MACE-MPA-0 (machine-learned potential) run on Co2Fe in I4/mcm finished: volume = 11.8 Å³ per atom
r2SCAN run on MgRuCuZn in Pmmm, under biaxial strain of +2.4% in the (001) plane finished: volume = 14.1 Å³ per atom
rigid-ion Morse (force field) run on barium zincate (BaZnO2) in P3121, under uniaxial strain of +1% in the [0001] direction finished: volume = 17.1 Å³ per atom; vs observed: unstrained BaZnO2 (P3121): volume 17.00 Å³/atom (diffraction)
PBEsol run on Li3BiO4 in P2/c finished: volume = 10.2 Å³ per atom
PET-OMAD-S+D3(BJ) (machine-learned potential) run on C24H28N2O4 in C2/c, P = 3 GPa finished: volume = 7.5 Å³ per atom; vs observed: C24H28N2O4 (C2/c) at ambient pressure: volume 9.47 Å³/atom (173 K, diffraction)
MACE-MPA-0+D3(BJ) (machine-learned potential) run on silicon diselenide (SiSe2) in P-3m1, under biaxial strain of +1.5% in the (0001) plane finished: volume = 21.1 Å³ per atom; vs observed: unstrained SiSe2 (Ibam): volume 28.25 Å³/atom (diffraction)
Stillinger-Weber (force field) run on Cd4SSeTe2 in Pmm2 finished: volume = 29.9 Å³ per atom
PBEsol run on Cd2SSe in P4/mmm finished: volume = 20.9 Å³ per atom